First-principles data

- Cs1 Mo1 Se2 in Cmmm, #65: r2SCAN computed least direct gap 0.12 eV
- Br4 Pt1 Tl2 in P4/mmm, #123: r2SCAN density 6.30 g/cm³, energy above competing phases 16 meV/atom, cohesive energy 2.89 eV/atom
- As1 La1 O3 in P2_1/m, #11: PBE density 6.00 g/cm³, energy above competing phases -32 meV/atom, cohesive energy 5.74 eV/atom
- silver bismuth telluride in Fd-3m, #227: r2SCAN energy of formation -0.18 eV per atom
- Fe1 H6 Mg3 in Cmcm, #63: r2SCAN energy of formation -0.26 eV per atom
- Ag2 O9 Ra5 in I4/mmm, #139: r2SCAN computed band gap 0.00 eV
- Ba1 Cr1 H1 O2 in P4/mmm, #123: r2SCAN net moment 0.00 μB per atom
- lithium manganese oxide in Pmn2_1, #31: r2SCAN+U density 4.36 g/cm³, energy above competing phases 52 meV/atom, states at Fermi level 0.30 per eV per atom [lab value: LiMn2O4 (spinel, Fd-3m): density = 4.1 g/cm³]
- As1 Li3 Sb2 Yb3 in P-62m, #189: r2SCAN net moment 0.00 μB per atom
- CaCe2Os3Si3 in P4/nmm: r2SCAN largest atomic moment 0.93 μB, magnetisation 0.15 T, size of the spin polarisation at Fermi level 17 %, lead of parallel spins over the best other order 0.0 meV per magnetic atom
- ThCoAsH2 in P-6m2: r2SCAN+rVV10 volume 12.4 Å³ per atom
- B4 Re1 V2 W1 in Imm2, #44: PBE density 11.09 g/cm³, energy above competing phases 16 meV/atom, cohesive energy 7.12 eV/atom, states at Fermi level 0.41 per eV per atom
- ThMgAg2 in Fm-3m: r2SCAN energy of formation -0.15 eV per atom
- B1 Cu1 S2 in Pca2_1, #29: r2SCAN electronic permittivity by r2SCAN 7.76
- Lu7Cr5O18 in P21/c, compare: mixture: LDA against the same mixture energy in LDA above the mixture of its competing phases 41 meV per atom
- BaAl2O(BO3)2 in Cm: r2SCAN volume 15.9 Å³ per atom
- Cu1 Ni2 O3 in C2/m, #12: r2SCAN+U net moment 0.00 μB per atom
- O5 Sn1 V2 in Pmmn, #59: r2SCAN+rVV10 net moment 0.00 μB per atom
- La3NiGe5 in R32: r2SCAN density 6.83 g/cm³, energy above competing phases 28 meV/atom, cohesive energy 4.81 eV/atom, states at Fermi level 0.41 per eV per atom
- Cd1 Tl1 Zr4 in I4_1/amd, #141: r2SCAN+rVV10 volume 22.3 Å³ per atom
- cubic CaHfF6: r2SCAN electronic permittivity by r2SCAN 1.88
- NaLiSb2O6 in P-31m: HSE06 computed least direct gap 5.22 eV, density 4.64 g/cm³
- NaBe2BO3F2 in P63: r2SCAN volume 8.3 Å³ per atom [lab value: NaBe2BO3F2 (C2): volume = 10.66 Å³/atom (diffraction)]
- LiNi4O5 in C2/m: r2SCAN+U volume 8.9 Å³ per atom
- As1 Co1 Ta4 in I422, #97: r2SCAN density 14.88 g/cm³, energy above competing phases -47 meV/atom, cohesive energy 6.95 eV/atom, states at Fermi level 0.32 per eV per atom
- wolframite-type gallium niobate: HSE06 computed band gap 4.67 eV
- Mn3 Rb2 Se4 in Ibam, #72: r2SCAN density 4.31 g/cm³, energy above competing phases -77 meV/atom, cohesive energy 3.58 eV/atom
- lithium aluminum disulfide in I4_1/amd, #141: HSE06 computed band gap 2.71 eV
- As1 F10 N1 S2 in P1, #1: r2SCAN+D4 density 2.80 g/cm³
- H4 K2 Mg1 in I4/mmm, #139: HSE06 computed band gap 4.51 eV
- Au1 Cs1 Hg2 I6 in P1, #1: r2SCAN+rVV10 volume 40.4 Å³ per atom
- LaUSe5 in Pmmn: r2SCAN energy of formation -1.54 eV per atom